First-principles data

orthorhombic InSbSe₃ [Cmc2₁], uniaxially strained by +3% along [100] by GW (G₀W₀@HSE06) => calculated lowest direct bandgap 1.467 eV [expt.: unstrained InSbSe3 (Pnma): band gap = 0.92 eV (optical measurement)]
hexagonal Mg₅Pd [P-62m] by PET-MAD-S 1.6 (machine-learned potential) => volume 19.6 Å³/atom
α-Ti [P63/mmc], +2.4% biaxial strain in the (10-10) plane by HISS => volume 17.6 Å³/atom [expt.: unstrained Ti (P63/mmc): volume = 17.66 Å³/atom (diffraction)]
cubic Mg₄Co₃PtSb₄ [P-43m] by PBEsol => ΔHf -0.32 eV/atom